1. MnBi2Te4, two-dimensional crystal: WC maximum site-projected spin moment 4.278 μ_B
2. RuMnO4 [C2/m]: r²SCAN maximum site-projected spin moment 4.350 μ_B
3. lanthanum iron oxide [P3m1]: LDA maximum site-projected spin moment 3.800 μ_B [measured: LaFeO3 (orthorhombic perovskite, Pnma): ordered moment 4.6 μB (for Fe)]
4. Hf2ZrMoO8 [Pmm2]: PBEsol maximum site-projected spin moment 1.711 μ_B
5. MnSnTa2O8 [C2/m], spins alternating (110) planes: LDA+U maximum site-projected spin moment 4.468 μ_B
6. Cr6Ni16Ge7 [I-42m]: PBE maximum site-projected spin moment 3.140 μ_B
7. ramsdellite manganese(IV) oxide: LDA maximum site-projected spin moment 2.173 μ_B [measured: MnO2 (P42/mnm): ordered moment 2.34 μB (for Mn)]
8. Gd6Ni13Cd4 [Im-3m]: PBE+U maximum site-projected spin moment 6.930 μ_B
9. MnNi2SeO6 [R3]: PBE+U maximum site-projected spin moment 4.590 μ_B
10. MgMnO3 [R-3]: PBEsol+U maximum site-projected spin moment 2.829 μ_B [measured: ordered moment 2.527 μB (for Mn, 3 K, powder neutron diffraction)]
11. CsRbMnO3 [Cmce]: PBE+U maximum site-projected spin moment 3.130 μ_B
12. Sr3ScCrO6 [R-3c]: r²SCAN maximum site-projected spin moment 2.810 μ_B
13. MnBr2, sheet: PBEsol (remark: not the ground state) maximum site-projected spin moment 4.301 μ_B
14. hexagonal perovskite rubidium nickel trichloride, (0001)-plane biaxial strain: -2.25%: B3LYP maximum site-projected spin moment 1.632 μ_B [measured: unstrained RbNiCl3 (hexagonal, P63/mmc): ordered moment 1.5 μB (for Ni, 4.2 K)]
15. TlMnNiF6 [Imma]: PBE+U maximum site-projected spin moment 3.840 μ_B
16. calcite-type nickelous carbonate: PBE maximum site-projected spin moment 1.547 μ_B [measured: ordered moment 1.9 μB (for Ni, at 4.5 K, by neutron diffraction, on a powder)]
17. La4Cr2Os4O19 [I222]: r²SCAN maximum site-projected spin moment 2.670 μ_B
18. ScLaBiFeO6 [R3], -0.75% uniaxial deformation along [0001]: r²SCAN (remark: not the ground state) maximum site-projected spin moment 3.858 μ_B, E(ε) − E(0) 0.283 meV/atom, axial stress under uniaxial loading (tensile positive) -0.941 GPa
19. Na4Li2NiO4 [P21/m]: r²SCAN maximum site-projected spin moment 1.630 μ_B
20. TiGaCl6 [R3]: optB88-vdW maximum site-projected spin moment 0.723 μ_B
21. TaCrN2 [P4/mmm]: HSE06 maximum site-projected spin moment 3.164 μ_B
22. Na3LiCrO4 [P-1]: r²SCAN maximum site-projected spin moment 1.840 μ_B
23. Tl3CeF6 [Fm-3m]: HSE06 maximum site-projected spin moment 0.906 μ_B
24. Bi2ScFeO6 [R3]: r²SCAN maximum site-projected spin moment 4.093 μ_B